{"compound": "ScAg5Si", "space_group": "No. 123", "method": "r2SCAN meta-GGA", "atomic volume [Å³/atom]": 18.4}
{"compound": "Hf4PtAg", "space_group": "P4/mmm", "method": "rMS-RPBEl", "electronic density of states near the Fermi level (within about 0.2 eV) [states/eV per atom]": 0.517}
{"compound": "KTlPb2Cl6", "space_group": "No. 146", "system": "(10-10) in-plane biaxial strain of +3%", "method": "DFT-LDA", "computed bandgap [eV]": 2.81}
{"compound": "SrGeSSe", "space_group": "No. 123", "method": "DFT (PBEsol)", "θD from the mean sound velocity [K]": 297.8}
{"compound": "Al4P3As", "space_group": "No. 160", "system": "-1.5% biaxial strain parallel to (0001), zero out-of-plane strain", "method": "r2SCAN meta-GGA", "average nearest-neighbor distance ⟨dNN⟩ [Å]": 2.360, "shortest P–X distance (X in the first shell) [Å]": 2.354, "longest P bond length in the first coordination shell [Å]": 2.358}
{"compound": "Cu2ZnBr4", "space_group": "P-42m", "method": "HSE06 hybrid DFT", "computed bandgap [eV]": 2.77}
{"compound": "Rb2CdF4", "space_group": "No. 139", "system": "(001) in-plane biaxial strain of -0.8%", "method": "r²SCAN+D3(BJ)-ATM", "energy relative to the unstrained structure [meV per atom]": 0.702, "average in-plane normal stress (+ tensile, − compressive) [GPa]": -0.755}
{"compound": "InGaO3", "space_group": "No. 36", "method": "rVV10", "lowest zone-centre optic mode frequency (negative when imaginary) [1/cm]": 69.30}
{"compound": "YAl3N4", "space_group": "R3m", "method": "r²SCAN+D3(BJ)", "static k value": 11.2}
{"compound": "sodium tetrahydrogallate (NaGaH4)", "space_group": "No. 216", "method": "PBEsol+D3(BJ)", "remark": "without LO-TO splitting", "highest phonon wavenumber at q = 0 (without LO–TO splitting) [1/cm]": 1859}
{"compound": "In2AlN3", "space_group": "No. 156", "system": "ε = -1.5% along [0001], all other strain components zero", "method": "r2SCAN meta-GGA", "average nearest-neighbor distance ⟨dNN⟩ [Å]": 2.007, "shortest In–X distance (X in the first shell) [Å]": 2.109, "longest In bond length in the first coordination shell [Å]": 2.169}
{"compound": "HgPbS2", "space_group": "No. 115", "method": "PBE0+SOC", "computed bandgap [eV]": 1.80}
{"compound": "Co2LiSn", "space_group": "Fm-3m", "method": "r2SCAN meta-GGA", "remark": "without LO-TO splitting", "highest phonon wavenumber at q = 0 (without LO–TO splitting) [1/cm]": 432}
{"compound": "BiInSe3", "space_group": "No. 11", "method": "PET-OMat-S (machine-learned potential)", "Voigt–Reuss–Hill shear modulus [GPa]": 10.96, "modulus of elasticity (Hill average) [GPa]": 29.28, "highest zone-center phonon frequency of the computed cell [1/cm]": 189.6, "Poisson's ratio νH in the Hill approximation": 0.335, "longitudinal acoustic velocity (polycrystalline average) [km/s]": 2.645, "polycrystalline transverse sound velocity [km/s]": 1.317}
{"compound": "W2Ti2Te5Se3", "space_group": "No. 6", "method": "rVV10", "electronic density of states near the Fermi level (within about 0.4 eV) [states/eV per atom]": 0.465}
{"compound": "VWRhPd", "space_group": "Pmmm", "method": "HSE06 hybrid DFT", "lowest zone-centre optic mode frequency (negative when imaginary) [1/cm]": 125.4}
{"compound": "Fe2NiB2", "space_group": "No. 10", "method": "HSE03", "electronic density of states near the Fermi level (within about 0.4 eV) [states/eV per atom]": 0.363, "near-EF spin polarization [%]": -51.18, "maximum spin magnetic moment on a single atom [Bohr magnetons]": 3.013}
{"compound": "V5Ir", "space_group": "No. 65", "method": "DFT (PBEsol)", "formation enthalpy [eV atom⁻¹]": -0.31}
{"compound": "In5Ga2P3Sb4", "space_group": "No. 160", "method": "Hartree-Fock", "atomic volume [Å³/atom]": 30.5}
{"compound": "Mo3AlGa2Sb3", "space_group": "No. 42", "system": "(100) in-plane biaxial strain of -0.8%", "method": "DFT (PBEsol)", "remark": "without LO-TO splitting", "highest phonon wavenumber at q = 0 (without LO–TO splitting) [1/cm]": 335}
{"compound": "HfAsSb", "space_group": "P4/nmm", "method": "PET-MAD-S 1.6 (machine-learned potential)", "bulk elastic modulus [GPa]": 105}
{"compound": "SBr", "space_group": "Aea2", "method": "HISS+SOC", "computed minimum vertical band gap [eV]": 3.970}
{"compound": "Rb2CaMgSb2", "space_group": "No. 115", "method": "DFT (PBEsol)", "C33 [GPa]": 31.98, "C44 [GPa]": 8.41, "Poisson's ratio νH in the Hill approximation": 0.261, "longitudinal acoustic velocity (polycrystalline average) [km/s]": 3.181, "polycrystalline transverse sound velocity [km/s]": 1.808, "θD from the mean sound velocity [K]": 180.9}
{"compound": "CaAg4P2", "space_group": "No. 65", "system": "(001) in-plane biaxial strain of +0.8%", "method": "PET-MAD-S 1.6 (machine-learned potential)", "atomic volume [Å³/atom]": 18.6}
{"compound": "YC6", "space_group": "R-3m", "method": "DFT-LDA", "atomic volume [Å³/atom]": 9.9}
{"compound": "SrHfP2", "space_group": "No. 166", "method": "PET-MAD-S 1.6 (machine-learned potential)", "formation enthalpy [eV atom⁻¹]": -1.42}
{"compound": "CdPbP2", "space_group": "No. 122", "method": "r2SCAN meta-GGA", "atomic volume [Å³/atom]": 27.1}
{"compound": "Cs2K2H3Br", "space_group": "No. 47", "method": "DFT-LDA", "average electronic part of the relative permittivity": 3.042, "direction-averaged n(0)": 1.744}
{"compound": "Sc4AgAl3", "space_group": "No. 139", "method": "DFT-LDA", "atomic volume [Å³/atom]": 18.5}
{"compound": "sodium disulfide (NaS)", "space_group": "No. 160", "measured": "NaS (P63/mmc): highest zone-centre phonon 450 cm⁻¹ (powder, Raman)", "method": "DFT (PBEsol)", "remark": "without LO-TO splitting", "highest phonon wavenumber at q = 0 (without LO–TO splitting) [1/cm]": 436}
{"compound": "CaMg2NP", "space_group": "No. 123", "method": "PET-OMat-S+D3(BJ) (machine-learned potential)", "atomic volume [Å³/atom]": 16.2}
{"compound": "TiSiC2", "space_group": "No. 115", "method": "DFT (PBEsol)", "remark": "without LO-TO splitting", "highest phonon wavenumber at q = 0 (without LO–TO splitting) [1/cm]": 809}